When Ba2MnVO6 (Pmm2) (+3% biaxial strain in the (001) plane, other dimensions held) is calculated with CHGNet 0.3.0 (machine-learned potential), the elastic strain energy is 15.82 meV per atom and the average of the two in-plane principal stresses (tension taken as positive) is 5.740 GPa.
When ZnTe (P6422) is calculated with HSE06@PBE, the calculated band gap is 0.99 eV. In the lab, ZnTe (F-43m) shows a band gap of 2.39 eV (2 K).
We ran WC on Cu2GaScO4 (P-3m1) (remark: doubtful: it includes the strain energy of another functional's geometry) and found that its ΔEf is -1.87 eV per atom.
We ran PBEsol on ZrNiAl (P-62m) (-3% (0001) biaxial strain) and found that its volume is 15.5 Å³/atom.
We ran mBJ on Y2InGaS6 (P-6m2) and found that its calculated smallest valence-to-conduction band gap at the same k-point is 1.453 eV.
When ordered MoS0.25Se1.75 (P3m1) (-1.5% (0001) biaxial strain) is calculated with PBE+D3(BJ), the volume is 18.9 Å³/atom.
When LaNi2Zn (P63/mmc) (+3% (10-10) biaxial strain) is calculated with MACE-MPA-0 (machine-learned potential), the volume is 17.1 Å³/atom.
When BaMnPb2 (I4/mmm) is calculated with RPBE, the net spin moment is 0.00 μ_B/atom.
We ran PBEsol on HfZrNbN3 (I4mm) (+1% biaxial strain in the (110) plane) and found that its volume is 11.4 Å³/atom.
We ran HSE06 on ordered In0.25Al0.75As (Cm) (under uniaxial strain of +2% in the [001] direction, other dimensions fixed) and found that its calculated smallest valence-to-conduction band gap at the same k-point is 1.881 eV.
We ran AM05 on CSi3 (P-4m2) and found that its bulk elastic modulus is 127 GPa.
We ran PBE+D3(BJ) on SnZnSeTe (R3m) and found that its me* is 0.33 m_0.
When InGaAl2Sb4 (P1) (P1 order with 54% unlike pairs) is calculated with PET-OMAD-S+D3(BJ) (machine-learned potential), the ΔEf is -0.02 eV per atom.
When TaNb2N3 (R32) (-1% (0001) biaxial strain) is calculated with PET-MAD-S 1.6 (machine-learned potential), the volume is 10.7 Å³/atom.
We ran PBEsol on CoNiTe2 (P-3m1) (under uniaxial strain of +2% in the [0001] direction, other dimensions fixed) (remark: without LO-TO splitting) and found that its highest optical phonon frequency at Γ is 217 1/cm.
We ran MS2 on CoNiCu2 (Pmmm) and found that its net spin moment is 0.62 μ_B/atom.